Q: What does mBJ give for Li2TaSbO6 (R3)?
A: The electron band mass is 0.71 m_e.

Q: What does r2SCAN meta-GGA give for a sheet of MoW3Se8 (+2% biaxial strain in its plane)?
A: The conduction band minimum below the vacuum level is 4.11 eV.

Task: estimate the DFT (PBEsol) result for Pd4LaCaAs4 (C2/m).
Answer: density 7.977 g/cm3, mean distance to the closest neighbouring atom 2.652 Å, length of lattice vector a 11.13 Å, lattice constant b 4.285 Å, length of lattice vector c 8.554 Å and β angle of the conventional unit cell 112.6 degrees

In experiments on Ni3Mn (Pm-3m), the ordered moment is 3.18 μB (for Mn, ordered alloy, average Mn moment).
Task: estimate the DFT (PBEsol) result for Cu3Au-type Ni3Mn.
Answer: D(EF) 1.074 states/eV per atom, mean magnitude of the group velocity on the Fermi surface 2.316 10⁵ m/s, spin polarization around the Fermi energy 4.64 % and highest spin magnetic moment among all atomic sites 3.060 μB

Task: estimate the rev-vdW-DF2 result for Hf2P3I3 (Pm).
Answer: volume per atom 30.3 Å³ per atom

Q: What does GFN1-xTB (tight binding) give for HfTi3O8 (C222) (+2.4% uniaxial strain along [010]) (remark: doubtful)?
A: The hole conductivity effective mass (directional harmonic mean) is 3.893 m_e.

Task: estimate the HSE06@PBE result for ordered Si0.5Ge2.5N4 (Cc).
Answer: calculated direct band gap 4.284 eV

Task: estimate the DFT-LDA result for Zr3HfC2N2 (Cm).
Answer: volume per atom 11.9 Å³ per atom

As measured, BiBaNa (P-62m) has a volume of 36.16 Å³/atom (diffraction).
Task: estimate the DFT (PBEsol) result for BiBaNa (P-62m).
Answer: volume per atom 36.0 Å³ per atom

Q: What does PET-OMat-S (machine-learned potential) give for In2AlSb3 (I-4m2) (remark: without LO-TO splitting)?
A: The highest Γ-point phonon frequency is 293 cm^-1.

Task: estimate the PBE+U result for VAl2P3O12 (C2).
Answer: highest spin magnetic moment among all atomic sites 1.880 μB

Q: What does r2SCAN meta-GGA give for Si3CGe2 (Cm) (+2% biaxial strain in the (010) plane)?
A: The DOS within ~0.4 eV of EF is 0.128 states/eV per atom.

Task: estimate the DFT (PBEsol) result for SnAl2BaO6 (P4/mmm).
Answer: ΔEf -2.35 eV/atom

Task: estimate the rigid-ion Morse (force field) result for Ti3SiO8 (P2/m) (-3.6% biaxial strain in the (001) plane, other dimensions held).
Answer: strain energy 51.34 meV/atom and direction-averaged in-plane stress σip (positive for tension) -24.97 GPa

Experimentally, unstrained Cu5Gd (P6/mmm) has a = 5.017, c = 4.129 Å (X-ray diffraction).
Task: estimate the DFT (PBEsol) result for Cu5Gd (P6/mmm) (+2% uniaxial strain along [11-20]).
Answer: length of lattice vector a 4.987 Å, length of lattice vector c 4.001 Å, density 9.034 g/cm3, mean distance to the closest neighbouring atom 2.531 Å, shortest Cu–neighbor distance in the first coordination shell 2.456 Å and maximum first-shell bond length around copper 2.544 Å

Q: What does DFT (PBEsol) give for a sheet of NdLaBr4 (+6% biaxial strain in its plane)?
A: The mean distance to the closest neighbouring atom is 3.195 Å, the thickness t measured between outermost atomic centres is 3.319 Å, the shortest Br–neighbor distance in the first coordination shell is 3.191 Å and the maximum first-shell bond length around bromine is 3.933 Å.

In experiments on unstrained TiN (Fm-3m), the volume is 9.49 Å³/atom (diffraction).
Task: estimate the DFT-LDA result for rock-salt TiN (Fm-3m) (-4.5% biaxial strain in the (001) plane).
Answer: volume per atom 8.5 Å³ per atom

In experiments on SnO (P4/nmm), the band gap is 0.7 eV (indirect, optical absorption).
Q: What does HSE03 give for SnO (Cmce) (started as Cmc21)?
A: The calculated VBM–CBM gap is 1.87 eV.

Q: What does PET-MAD-S 1.6+D3(BJ) (machine-learned potential) give for Ba2Cd2BiAsF2 (P4mm) (+1% biaxial strain in the (001) plane, other dimensions held)?
A: The strain energy is 1.659 meV/atom and the direction-averaged in-plane stress σip (positive for tension) is 1.048 GPa.

Task: estimate the r2SCAN+D3(BJ) result for ordered Hf0.2Ti0.8N (R-3m) (+0.75% uniaxial strain along [11-20]).
Answer: DOS within ~0.2 eV of EF 0.406 states/eV per atom

Q: What does DFT (PBEsol) give for PbAgAs (P4_2/mmc)?
A: The volume per atom is 27.4 Å³ per atom.

Task: estimate the LAK result for TiSi3O8 (C2/m).
Answer: hole conductivity effective mass (directional harmonic mean) 1.523 m_e

Q: What does MACE-MPA-0 (machine-learned potential) give for Ir2Mn5Zn (Amm2) (remark: without LO-TO splitting)?
A: The highest Γ-point phonon frequency is 230 cm^-1.

Q: What does DFT (PBE) give for AgAl5S8 (F-43m) (at 3 GPa)?
A: The volume per atom is 18.3 Å³ per atom.